LDA predicts that Te substituting for Nb in tetragonal YNbO4 [I41/a] (25% Te) (remark: doubtful: the cells may differ in a second way, such as a distortion that only some of them made, so their differences needn't come from the stated change) has a largest local magnetic moment (spin contribution) of 0.193 Bohr magnetons. r2SCAN0 predicts that Ni substituting for Sb in rhombohedral Sb2Te3 [R-3m] (1 in 14) has a largest local magnetic moment (spin contribution) of 1.509 Bohr magnetons. r2SCAN+rVV10 gives orthorhombic Nb$_2$WReSe$_8$ [Pmm2] a largest local magnetic moment (spin contribution) of 0.460 Bohr magnetons. HSE06 predicts that Ti4CrCN4 [R-3m] has a largest local magnetic moment (spin contribution) of 2.469 Bohr magnetons. PBEsol+U+D4 predicts that an atomically thin sheet of monoclinic NpSeO$_5$ [P2$_1$/m] (2 layers thick) has a largest local magnetic moment (spin contribution) of 0.803 Bohr magnetons. Measurements on NiMoO4 (C2/m) find an ordered moment of 1.45 μB (for Ni, 1.5 K, neutron powder diffraction). OFR2 gives α-nickel molybdate a largest local magnetic moment (spin contribution) of 1.564 Bohr magnetons. PBEsol gives monoclinic K$_2$Mn$_3$S$_4$ [P2/c] (remark: not the ground state) a largest local magnetic moment (spin contribution) of 4.213 Bohr magnetons. PBEsol gives monoclinic RbVP$_2$S$_7$ [C2] a largest local magnetic moment (spin contribution) of 1.663 Bohr magnetons. rev-vdW-DF2 gives HfVBr6 [P-31m] a largest local magnetic moment (spin contribution) of 2.463 Bohr magnetons. PBEsol gives a neutral vanadium vacancy in orthorhombic Na$_2$NiVF$_7$ [Imma] (44 atoms/cell) (remark: not the ground state) a largest local magnetic moment (spin contribution) of 1.548 Bohr magnetons. BEEF-vdW gives a sheet of VPtSe4 [C2/m] (1 layer) a largest local magnetic moment (spin contribution) of 1.174 Bohr magnetons. HSE06 predicts that orthorhombic Ba$_4$Ag$_4$ZnCoO$_4$Se$_4$ [Cmmm] has a largest local magnetic moment (spin contribution) of 2.638 Bohr magnetons. HSEsol gives the (11-20) surface of LaIrSbO6 [P312] (5.3 Å film) a largest local magnetic moment (spin contribution) of 0.425 Bohr magnetons. SCAN+rVV10 predicts that the (010) facet of orthorhombic chromium disilicide [Fddd] (9.5 Å thin film) (remark: doubtful) has a largest local magnetic moment (spin contribution) of 1.993 Bohr magnetons. Experimentally, Ba2LaRuO6 (P-1) has an ordered moment of 1.96 μB (powder, for Ru, neutron diffraction). r2SCAN+rVV10 predicts that Ba2LaRuO6 [No. 148] (remark: not the ground state) has a largest local magnetic moment (spin contribution) of 1.812 Bohr magnetons. HSE06 predicts that the (010) facet of monoclinic Sr$_2$FeTaO$_6$ [P2$_1$/c] (11.2 Å thin film) (remark: not the ground state) has a largest local magnetic moment (spin contribution) of 4.127 Bohr magnetons. HSE06 gives Ir substituting for Be in orthorhombic BeSiN2 [Pna21] (1 in 8) (remark: doubtful) a largest local magnetic moment (spin contribution) of 1.433 Bohr magnetons. r2SCAN gives a Nb dopant on a vanadium site in monoclinic SrVSi$_2$O$_7$ [P2$_1$/m] (substitution level 1/4) a largest local magnetic moment (spin contribution) of 0.786 Bohr magnetons. HSE06 gives a Pb_Mn center in A-site-ordered perovskite YMn3Al4O12 (1-in-6 replacement) (remark: not the ground state) a largest local magnetic moment (spin contribution) of 3.849 Bohr magnetons. GAM gives N substituting for O (3-fold site) in GdNbO4 [C2/c] (1 in 16) a largest local magnetic moment (spin contribution) of 6.765 Bohr magnetons. HSE06 predicts that a neutral P vacancy in hexagonal NaAlPH [P6$_3$mc] (72 atoms/cell) has a largest local magnetic moment (spin contribution) of 0.060 Bohr magnetons. r2SCAN+D3(BJ) gives monoclinic LiSc$_2$RuO$_6$ [P2$_1$/c] (remark: not the ground state) a largest local magnetic moment (spin contribution) of 1.754 Bohr magnetons. HSE06 gives a (100)-oriented slab of rubidium copper trifluoride (about 12 Å thick, with hydrogen in place of the outermost fluorine) a largest local magnetic moment (spin contribution) of 0.835 Bohr magnetons. PBEsol predicts that the (001) facet of monoclinic CoI$_2$O$_6$ [P2$_1$] (9.3 Å thin film) has a largest local magnetic moment (spin contribution) of 2.432 Bohr magnetons.